Simulation summary

Bi (P4/nmm, tetragonal); PBEsol; density of states within about 0.2 eV of the Fermi energy: 0.563 states/eV per atom; Fermi-surface average of v_F: 13.49 10⁵ m/s
NbSi4C3Ge2 (P3m1, trigonal), at 9 GPa; GFN1-xTB (tight binding); density of states within about 0.2 eV of the Fermi energy: 0.473 states/eV per atom
In2AlP2Sb (P3m1, trigonal); PBEsol (remark: doubtful); density of states within about 0.2 eV of the Fermi energy: 0.052 states/eV per atom
MnAu2 (I4/mmm, tetragonal), at 10 GPa; PBE; density of states within about 0.2 eV of the Fermi energy: 0.304 states/eV per atom; Fermi-surface average of v_F: 8.148 10⁵ m/s; spin polarisation near the Fermi level: -0.48 %; largest atomic spin magnetic moment: 3.790 μB; ħω_p (directional average): 6.514 eV; intraband plasma frequency ω_p (E ∥ ab): 6.650 eV [expt.: MnAu2 (I4/mmm) at ambient pressure: ordered moment = 3.5 μB (for Mn)]
TaNbCN (P63mc); PBEsol; density of states within about 0.2 eV of the Fermi energy: 0.304 states/eV per atom
ZrNi2 (Fd-3m); PBEsol; density of states within about 0.2 eV of the Fermi energy: 1.021 states/eV per atom
PtAl3 (P4/mmm, tetragonal); revTPSS; density of states within about 0.2 eV of the Fermi energy: 0.326 states/eV per atom; Fermi-surface average of v_F: 8.419 10⁵ m/s
Zr2NiAuIn (Cmmm, orthorhombic); PBE; density of states within about 0.2 eV of the Fermi energy: 0.585 states/eV per atom
HgTe (P6422, hexagonal); PBE (remark: doubtful); density of states within about 0.2 eV of the Fermi energy: 0.051 states/eV per atom
Cs2PdAuF6 (Fm-3m); PBE; density of states within about 0.2 eV of the Fermi energy: 0.311 states/eV per atom
cubic Laves phase ScAl2, +1.5% biaxial strain in the (001) plane; WC; density of states within about 0.2 eV of the Fermi energy: 0.621 states/eV per atom; total energy per atom referenced to zero strain: 5.440 meV per atom; average in-plane stress (tensile positive): 3.119 GPa
CeNi2As2 (I4/mmm, tetragonal); PW91 (remark: doubtful); density of states within about 0.2 eV of the Fermi energy: 1.275 states/eV per atom; spin polarisation near the Fermi level: 35.43 %; largest atomic spin magnetic moment: 0.259 μB
Re2Cr (P-3m1, trigonal), +1.2% biaxial strain in the (10-10) plane; LDA; density of states within about 0.2 eV of the Fermi energy: 1.069 states/eV per atom; total energy per atom referenced to zero strain: 6.611 meV per atom; average in-plane stress (tensile positive): 6.556 GPa
Se (Pmma, orthorhombic), -1.2% biaxial strain in the (100) plane; vdW-DF2; density of states within about 0.2 eV of the Fermi energy: 0.640 states/eV per atom; total energy per atom referenced to zero strain: 1.871 meV per atom; average in-plane stress (tensile positive): -0.901 GPa
MoW2NbC4 (Pmm2, orthorhombic), at 5 GPa; PBE; density of states within about 0.2 eV of the Fermi energy: 0.362 states/eV per atom
Ag4Pd (Ccce, orthorhombic), on the lattice of Ag4In; TPSS; density of states within about 0.2 eV of the Fermi energy: 0.310 states/eV per atom
AuGa (Pnma); r²SCAN; density of states within about 0.2 eV of the Fermi energy: 0.208 states/eV per atom
Au (Fm-3m, cubic); PBE; density of states within about 0.2 eV of the Fermi energy: 0.291 states/eV per atom; Fermi-surface average of v_F: 13.30 10⁵ m/s; VRH shear modulus G: 18.73 GPa; Young's modulus (Voigt–Reuss–Hill average): 53.80 GPa; elastic tensor component C11: 155.5 GPa; elastic tensor component C12: 133.5 GPa [expt.: shear modulus = 27 GPa, Young's modulus = 80 GPa (fcc, 293 K), C11 = 189 GPa (fcc), C12 = 162 GPa (fcc)]
AuNi3 (R-3m); WC; density of states within about 0.2 eV of the Fermi energy: 1.458 states/eV per atom; Fermi-surface average of v_F: 2.355 10⁵ m/s; spin polarisation near the Fermi level: -74.32 %; largest atomic spin magnetic moment: 0.695 μB
ScAu2 (I4/mmm, tetragonal); PBEsol; density of states within about 0.2 eV of the Fermi energy: 0.350 states/eV per atom; Fermi-surface average of v_F: 5.813 10⁵ m/s
NiCu2Al (P2/m, monoclinic), +1% biaxial strain in the (001) plane, other dimensions held; optB86b-vdW; density of states within about 0.2 eV of the Fermi energy: 0.450 states/eV per atom; Fermi-surface average of v_F: 5.351 10⁵ m/s
rock-salt ZrN, at 4 GPa; PBEsol; density of states within about 0.2 eV of the Fermi energy: 0.321 states/eV per atom; Fermi-surface average of v_F: 10.47 10⁵ m/s; ħω_p (directional average): 9.057 eV; bulk resistivity × MFP, directional mean: 6.488 10⁻¹⁶ Ω m² [expt.: ZrN (Fm-3m): plasma energy = 8.07 eV (at room temperature, by spectroscopic ellipsometry, on an epitaxial film)]
CaCuSnO4 (I4mm, tetragonal); PBE+D3(BJ) (remark: doubtful); density of states within about 0.2 eV of the Fermi energy: 0.117 states/eV per atom
PtAgCu2 (P4/mmm, tetragonal); revPBE; density of states within about 0.2 eV of the Fermi energy: 0.282 states/eV per atom